According to PBE0, cubic calcium titanium trioxide has a volume per atom of 11 Å³/atom. Measurements on CaTiO3 (Pnma) find a volume of 11.18 Å³/atom (diffraction).
At the rVV10 level, CsGdHgSe3 [Cmcm] shows a volume per atom of 32 Å³/atom. Measurements on CsGdHgSe3 (Cmcm) find a volume of 30.58 Å³/atom (153 K, diffraction).
At the HSE06 level, Ba3Bi2TeO9 [P-3c1] shows a volume per atom of 16 Å³/atom. Measurements on it find a volume of 16.41 Å³/atom (diffraction).
According to HSE06, Tl2O3 [Ia-3] has a volume per atom of 15 Å³/atom. Measurements on it find a volume of 14.65 Å³/atom (diffraction).
According to r²SCAN+rVV10, ferberite (ferrous tungstate) has a volume per atom of 11 Å³/atom. Experiment gives FeWO4 (P2/c) a volume of 11.25 Å³/atom (diffraction).
According to MACE-MPA-0 (a learned potential that was trained on PBE), at its own relaxed structure and not DFT's, MnP-type NiSi [Pnma] has a volume per atom of 12 Å³/atom. In experiments on it, the volume is 12.10 Å³/atom (diffraction).
At the SCAN level, hexagonal niobium disilicide shows a volume per atom of 15 Å³/atom. When NbSi2 (P6222) is measured, the volume is 14.60 Å³/atom (diffraction).
According to HSE06, La2MgTiO6 (lanthanum magnesium titanate) [P21/c] has a volume per atom of 12 Å³/atom. As measured, it has a volume of 12.10 Å³/atom (diffraction).
At the revPBE+D3 level, YAB (yttrium aluminium borate) [R32] shows a volume per atom of 9 Å³/atom. When YAl3(BO3)4 (R32) is measured, the volume is 9.03 Å³/atom (diffraction).
At the B3LYP level, K2O2 (dipotassium peroxide) [Cmce] shows a volume per atom of 20 Å³/atom. Experiment gives K2O2 (Cmce) a volume of 19.10 Å³/atom (diffraction).
According to LDA, zinc-blende gallium monophosphide [F-43m] has a volume per atom of 20 Å³/atom. Experiment gives it a volume of 20.24 Å³/atom (diffraction).
At the OFR2 level, γ-TiAl [P4/mmm] shows a volume per atom of 16 Å³/atom.
At the PBE level, Heusler Pd2TiIn shows a volume per atom of 17 Å³/atom.
According to MS2, ordoñezite (zinc antimonate) has a volume per atom of 11 Å³/atom. Experiment gives it a volume of 11.19 Å³/atom (diffraction).
According to PBE0, KAg11V4O16 [Pbca] has a volume per atom of 15 Å³/atom.
According to LDA, α-caesium antimony chloride [P321] has a volume per atom of 30 Å³/atom. When it is measured, the volume is 33.68 Å³/atom (diffraction).
According to PBE0, aluminate sodalite Ca4Al6WO16 [I-43m] has a volume per atom of 15 Å³/atom. In the lab, it shows a volume of 14.85 Å³/atom (diffraction).
At the rev-vdW-DF2 level, NdAlGe [I41md] shows a volume per atom of 22 Å³/atom.
According to r²SCAN+D4, forsterite (Mg2SiO4) [Pnma] has a volume per atom of 10 Å³/atom. Measurements on Mg2SiO4 (Pnma) find a volume of 10.37 Å³/atom (295 K, diffraction).
According to r2SCAN, CaMg2 [P63/mmc] has a volume per atom of 28 Å³/atom. As measured, CaMg2 (P63/mmc) has a volume of 28.62 Å³/atom (diffraction).
According to r²SCAN+D3, trirutile cobalt(II) tantalate has a volume per atom of 11 Å³/atom. Experiment gives it a volume of 11.43 Å³/atom (diffraction).
At the PBEsol level, Fe2B2O5 (iron(II) pyroborate) [P-1] shows a volume per atom of 9 Å³/atom.
At the r²SCAN+D4 level, Al (aluminium) [Fm-3m] shows a volume per atom of 16 Å³/atom. Experiment gives it a volume of 16.60 Å³/atom (diffraction).
According to revPBE+D3, La5Ge3 [P63/mcm] has a volume per atom of 29 Å³/atom.